{"compound": "LiBaCuGe", "space_group": "#11", "system": "(100)-oriented surface", "method": "GGA-PBE", "surface energy [J/m²]": 0.45}
{"compound": "titanium tritelluride", "space_group": "#11", "method": "rev-vdW-DF2", "mass density [g/cm³]": 6.18, "energy above the convex hull of competing phases [meV/atom]": 118, "N(EF) [per eV per atom]": 0.67}
{"compound": "sodium hexafluorotantalate", "space_group": "#148", "method": "r2SCAN meta-GGA", "mass density [g/cm³]": 3.90, "energy above the convex hull of competing phases [meV/atom]": -68, "cohesive energy [eV atom⁻¹]": 5.26}
{"compound": "indium(II) telluride", "space_group": "#225", "system": "(111)-oriented surface", "method": "GGA-PBE", "surface energy [J/m²]": 0.22}
{"compound": "ScTiPt2", "space_group": "#225", "method": "r2SCAN+rVV10", "net spin moment [μB per atom]": 0.00}
{"compound": "MoS2: monolayer MoS2 with 2 Ni and 1 Re added, and 1 Mo and 1 S removed, structure 61b495", "method": "r2SCAN meta-GGA", "energy relative to the starting structure [eV]": -0.04}
{"compound": "L12 TiPt3", "method": "GGA-PBEsol", "average volume per atom [Å³ per atom]": 14.8, "experiment": "volume 14.80 Å³/atom (diffraction)"}
{"compound": "PdP2O6", "space_group": "Pmna", "method": "r2SCAN+rVV10", "average volume per atom [Å³ per atom]": 13.0, "experiment": "volume 13.41 Å³/atom (diffraction)"}
{"compound": "As in Ga32In4N36", "method": "HSE06 with charge correction, and PBE+U band edges corrected to HSE06", "trap level above the valence band edge [eV]": 0.4557, "emission energy [eV]": 2.03}
{"compound": "NaGaF4", "space_group": "#63", "method": "r2SCAN meta-GGA", "ΔHf [eV atom⁻¹]": -2.96}
{"compound": "HgSnCl6", "space_group": "#148", "method": "r2SCAN+rVV10", "theoretical minimum direct band gap [eV]": 1.96}
{"compound": "FrPaO3", "space_group": "#221", "method": "r2SCAN+rVV10", "mass density [g/cm³]": 9.50, "energy above the convex hull of competing phases [meV/atom]": -128}
{"compound": "CF2I(CN)", "method": "r2SCAN-D4", "lattice binding energy [kJ mol⁻¹]": 47.5, "molar volume Vm [cm³/mol]": 72.2}
{"compound": "PbThBr6", "space_group": "P-6", "method": "r2SCAN+rVV10", "mass density [g/cm³]": 6.21, "energy above the convex hull of competing phases [meV/atom]": 10, "cohesive energy [eV atom⁻¹]": 3.91}
{"compound": "Lu5ScGa10O24", "space_group": "#5", "method": "HSE06 hybrid DFT", "theoretical minimum direct band gap [eV]": 4.71}
{"compound": "Th3O2N2Se", "space_group": "#166", "method": "r2SCAN+rVV10", "mass density [g/cm³]": 9.62, "energy above the convex hull of competing phases [meV/atom]": 19, "cohesive energy [eV atom⁻¹]": 7.60}